DFT results

crystal & space group & measured & functional & remark & result \\
\hline
InGa2As3 & No. 119 & - & LDA & doubtful & single-crystal elastic constant C44 46.67 GPa; Hill-averaged Poisson ratio 0.267; HV (empirical estimate) 5.479 GPa; aggregate compressional wave velocity VP 4.541 km/s; aggregate shear-wave velocity VS 2.561 km/s; elastic-constant Debye temperature TD 294.2 K \\
Sr3NbHf2O9 & P4/mmm & - & SevenNet-l3i5 (machine-learned potential) & - & single-crystal elastic constant C44 59.62 GPa; Hill-averaged Poisson ratio 0.291; aggregate compressional wave velocity VP 6.365 km/s; aggregate shear-wave velocity VS 3.456 km/s; elastic-constant Debye temperature TD 475.8 K \\
TaMoC2 & No. 123 & - & MACE-MPA-0 (machine-learned potential) & - & single-crystal elastic constant C44 147.8 GPa; Hill-averaged Poisson ratio 0.292; aggregate compressional wave velocity VP 7.396 km/s; aggregate shear-wave velocity VS 4.006 km/s; elastic-constant Debye temperature TD 600.8 K \\
Cu & - & C44 75.4 GPa (cubic, single crystal, 298 K), Poisson's ratio 0.34 (isotropic), longitudinal speed of sound 4.76 km/s (polycrystal, 295 K), transverse speed of sound 2.33 km/s (293 K, ultrasonic), Debye temperature 343 K (compiled low-temperature limit) & r2SCAN & - & single-crystal elastic constant C44 92.08 GPa; Hill-averaged Poisson ratio 0.343; aggregate compressional wave velocity VP 5.113 km/s; aggregate shear-wave velocity VS 2.502 km/s; elastic-constant Debye temperature TD 371.5 K \\
CsCl-type LaAg & - & C44 20.9 GPa (270 K, elastic constant measurement), Debye temperature 125 K (cubic, calorimetric) & optB88-vdW & - & single-crystal elastic constant C44 22.66 GPa; Hill-averaged Poisson ratio 0.380; aggregate compressional wave velocity VP 3.152 km/s; aggregate shear-wave velocity VS 1.386 km/s; elastic-constant Debye temperature TD 152.9 K \\
face-centered cubic Sn & - & Sn (I41/amd): Poisson's ratio 0.33 (293 K, annealed) & AM05 & - & single-crystal elastic constant C44 19.15 GPa; Hill-averaged Poisson ratio 0.445 \\
Mo & Im-3m & C44 110 GPa (bcc, single crystal, 298 K), Poisson's ratio 0.307, longitudinal speed of sound 6250 m/s (bcc), transverse speed of sound 3350 m/s (bcc), Debye temperature 380 K (approximate value) & r2SCAN & - & single-crystal elastic constant C44 101.8 GPa; Hill-averaged Poisson ratio 0.305; aggregate compressional wave velocity VP 6.559 km/s; aggregate shear-wave velocity VS 3.476 km/s; elastic-constant Debye temperature TD 461.9 K \\
CdMnAsCl & No. 160 & - & PET-OMat-S (machine-learned potential) & not the ground state & single-crystal elastic constant C44 8.77 GPa; Hill-averaged Poisson ratio 0.388; aggregate compressional wave velocity VP 3.208 km/s; aggregate shear-wave velocity VS 1.371 km/s; elastic-constant Debye temperature TD 152.3 K \\
Ga4Te2SeS & P3m1 & - & MACE-MPA-0+D3(BJ) (machine-learned potential) & - & single-crystal elastic constant C44 10.90 GPa; Hill-averaged Poisson ratio 0.278 \\
Zr3Mo2WN6 & No. 156 & - & SevenNet-l3i5 (machine-learned potential) & - & single-crystal elastic constant C44 95.25 GPa \\
Cd2Sn2SSe3 & No. 160 & - & PET-MAD-S 1.6 (machine-learned potential) & - & single-crystal elastic constant C44 27.41 GPa \\
Li4Ag2ZnGa & R3m & - & MACE-MPA-0 (machine-learned potential) & - & single-crystal elastic constant C44 17.39 GPa; Hill-averaged Poisson ratio 0.295; aggregate compressional wave velocity VP 3.768 km/s; aggregate shear-wave velocity VS 2.033 km/s; elastic-constant Debye temperature TD 269.8 K \\
Al2AsBi & P-4m2 & - & PBE & - & single-crystal elastic constant C44 33.42 GPa; Hill-averaged Poisson ratio 0.263; aggregate compressional wave velocity VP 4.067 km/s; aggregate shear-wave velocity VS 2.308 km/s; elastic-constant Debye temperature TD 251.6 K \\
ordered SnSe0.5S1.5 & No. 166 & - & SevenNet-l3i5 (machine-learned potential) & - & single-crystal elastic constant C44 16.75 GPa; Hill-averaged Poisson ratio 0.270; aggregate compressional wave velocity VP 3.540 km/s; aggregate shear-wave velocity VS 1.989 km/s; elastic-constant Debye temperature TD 224.0 K \\
Y2Sc5AlN8 & No. 123 & - & PBEsol & - & single-crystal elastic constant C44 148.2 GPa; Hill-averaged Poisson ratio 0.207; aggregate compressional wave velocity VP 9.041 km/s; aggregate shear-wave velocity VS 5.495 km/s; elastic-constant Debye temperature TD 795.8 K \\
hcp Fe & - & Fe (Im-3m): longitudinal speed of sound 5950 m/s, or 5.95 km/s (293 K), Debye temperature 460 K (calorimetric, fit at T near theta/2); Fe (cubic): transverse speed of sound 3.23 km/s (0 K); Fe (α, bcc, Im-3m): Poisson's ratio 0.28 & PET-OMat-S (machine-learned potential) & - & single-crystal elastic constant C44 107.8 GPa; Hill-averaged Poisson ratio 0.239; aggregate compressional wave velocity VP 6.461 km/s; aggregate shear-wave velocity VS 3.784 km/s; elastic-constant Debye temperature TD 575.9 K \\
Ta2VN3 & No. 174 & - & MACE-MPA-0 (machine-learned potential) & - & single-crystal elastic constant C44 76.59 GPa; Hill-averaged Poisson ratio 0.372; aggregate compressional wave velocity VP 5.281 km/s; aggregate shear-wave velocity VS 2.385 km/s; elastic-constant Debye temperature TD 365.8 K \\
InGaAlAs3 & No. 156 & - & PET-OMat-S (machine-learned potential) & - & single-crystal elastic constant C44 28.51 GPa; Hill-averaged Poisson ratio 0.262; HV (empirical estimate) 4.864 GPa; aggregate compressional wave velocity VP 4.599 km/s; aggregate shear-wave velocity VS 2.614 km/s; elastic-constant Debye temperature TD 293.5 K \\
MgCdZn2Te4 & P3m1 & - & MACE-MPA-0 (machine-learned potential) & - & single-crystal elastic constant C44 13.10 GPa; Hill-averaged Poisson ratio 0.325; aggregate compressional wave velocity VP 3.514 km/s; aggregate shear-wave velocity VS 1.790 km/s; elastic-constant Debye temperature TD 186.7 K \\
ordered W0.5Mo0.5N & No. 164 & - & SevenNet-l3i5 (machine-learned potential) & - & single-crystal elastic constant C44 108.8 GPa \\
TiSiC2 & P63mc & - & PET-MAD-S 1.6+D3(BJ) (machine-learned potential) & - & single-crystal elastic constant C44 79.98 GPa \\
TiSiO4 & No. 166 & - & MACE-MPA-0 (machine-learned potential) & - & single-crystal elastic constant C44 18.63 GPa \\
Fe2CoPt & P-6m2 & - & EAM (force field) & - & single-crystal elastic constant C44 49.21 GPa; Hill-averaged Poisson ratio 0.398; aggregate compressional wave velocity VP 4.250 km/s; aggregate shear-wave velocity VS 1.750 km/s; elastic-constant Debye temperature TD 258.6 K \\
MgCdZnTe3 & No. 156 & - & PET-OMAD-S (machine-learned potential) & - & single-crystal elastic constant C44 12.81 GPa; Hill-averaged Poisson ratio 0.334; aggregate compressional wave velocity VP 3.432 km/s; aggregate shear-wave velocity VS 1.715 km/s; elastic-constant Debye temperature TD 180.8 K \\